Computed values

compound; space group; case; measured; method; remark; result
monoclinic Mg₁₀GeBi; C2; ε_biax = +2.4% in the (001) plane; -; LDA; -; "DOS within ~0.4 eV of E_F 0.418 states/eV per atom; average of the two in-plane principal stresses (tension taken as positive) 1.487 GPa"
hexagonal Rb-Au-Tl compound RbAu₄Tl₆; P-6m2; -; -; PBEsol; doubtful; DOS within ~0.4 eV of E_F 0.359 states/eV per atom
orthorhombic tungsten molybdenum rhenium sulfide (W₂MoReS₈); Pmm2; -; -; PBE; -; DOS within ~0.4 eV of E_F 0.230 states/eV per atom
monoclinic vanadium cobalt palladium silicide (VCo₂PdSi₂); P2₁/m; -; -; PBEsol; -; DOS within ~0.4 eV of E_F 0.825 states/eV per atom
Ba3TaHf2O9; P4/mmm; -; -; LDA; doubtful; DOS within ~0.4 eV of E_F 0.148 states/eV per atom
orthorhombic rhodium platinum oxide (RhPtO₄); Pmmm; ε_biax = +2.4% in the (001) plane; -; r2SCAN; -; DOS within ~0.4 eV of E_F 0.560 states/eV per atom
Cs3Mn2CrF12; Amm2; -; -; r2SCAN; -; "DOS within ~0.4 eV of E_F 0.119 states/eV per atom; spin polarization around the Fermi energy 100 %; largest atomic spin magnetic moment 3.274 μB"
L10 CoPt; -; spin-polarized, FM; CoPt (P4/mmm): ordered moment 1.7 μB (for Co, on a powder); AM05; -; "DOS within ~0.4 eV of E_F 1.132 states/eV per atom; spin polarization around the Fermi energy -58.92 %; largest atomic spin magnetic moment 1.923 μB"
CrNb3S6; P6322; spins ferromagnetic; -; LDA; -; "DOS within ~0.4 eV of E_F 0.584 states/eV per atom; largest atomic spin magnetic moment 0.000 μB"
orthorhombic Ru-Pt-Cu-Al compound RuPtCu₂Al₈; C222; ε_biax = -1.5% in the (001) plane; -; r2SCAN; -; "DOS within ~0.4 eV of E_F 0.384 states/eV per atom; energy relative to the unstrained structure 4.512 meV per atom; average of the two in-plane principal stresses (tension taken as positive) -3.389 GPa"
trigonal zirconium molybdenum aluminum nitride (Zr₃Mo₂AlN₆); P3m1; +3% [0001] uniaxial strain, lateral dimensions fixed; -; PBE; -; DOS within ~0.4 eV of E_F 0.352 states/eV per atom
monoclinic Cu₇GeO₈; Cm; -; -; PBE; -; DOS within ~0.4 eV of E_F 0.557 states/eV per atom
TaW3Si8; Pmmm; +2% biaxial strain in the (001) plane; -; PBE; -; "DOS within ~0.4 eV of E_F 0.221 states/eV per atom; energy relative to the unstrained structure 15.52 meV per atom; average of the two in-plane principal stresses (tension taken as positive) 8.601 GPa"
hexagonal tungsten niobium sulfide (W₃NbS₈); P-6m2; -; -; PBE; -; DOS within ~0.4 eV of E_F 0.186 states/eV per atom
orthorhombic Pt-Al compound Pt₅Al₃; Pbam; ε_biax = -1.2% in the (001) plane; -; PBE; -; DOS within ~0.4 eV of E_F 0.280 states/eV per atom
hexagonal Mo-Al compound MoAl₅; P6₃22; -; -; r2SCAN; -; DOS within ~0.4 eV of E_F 0.180 states/eV per atom
orthorhombic calcium titanium oxide (CaTi₂O₄); Cmcm; +1.6% [010] uniaxial strain; -; PBEsol+U; -; DOS within ~0.4 eV of E_F 0.381 states/eV per atom
rhombohedral Hf₆ZrC₄N₃; R3m; -; -; r2SCAN; -; DOS within ~0.4 eV of E_F 0.191 states/eV per atom
monoclinic tungsten ruthenium oxide (WRu₃O₈); P2/m; -; -; WC; -; DOS within ~0.4 eV of E_F 0.639 states/eV per atom
monoclinic strontium iridium oxide (Sr₃Ir₂O₇); C2/m; -; -; r2SCAN; doubtful; DOS within ~0.4 eV of E_F 0.513 states/eV per atom
Ti8Si5Ge3; Pm; -; -; PBEsol; -; DOS within ~0.4 eV of E_F 0.721 states/eV per atom
trigonal Cd₂SbBr; P3m1; at a pressure of 4 GPa; -; LDA; -; DOS within ~0.4 eV of E_F 0.209 states/eV per atom
monoclinic NbMo₃S₇Se; Pm; -; -; r²SCAN+D3(BJ); -; DOS within ~0.4 eV of E_F 0.273 states/eV per atom
lautite (CuAsS); Pnma; +1% biaxial strain in the (001) plane; -; PBE; -; "DOS within ~0.4 eV of E_F 0.104 states/eV per atom; energy relative to the unstrained structure 0.992 meV per atom; average of the two in-plane principal stresses (tension taken as positive) 0.826 GPa"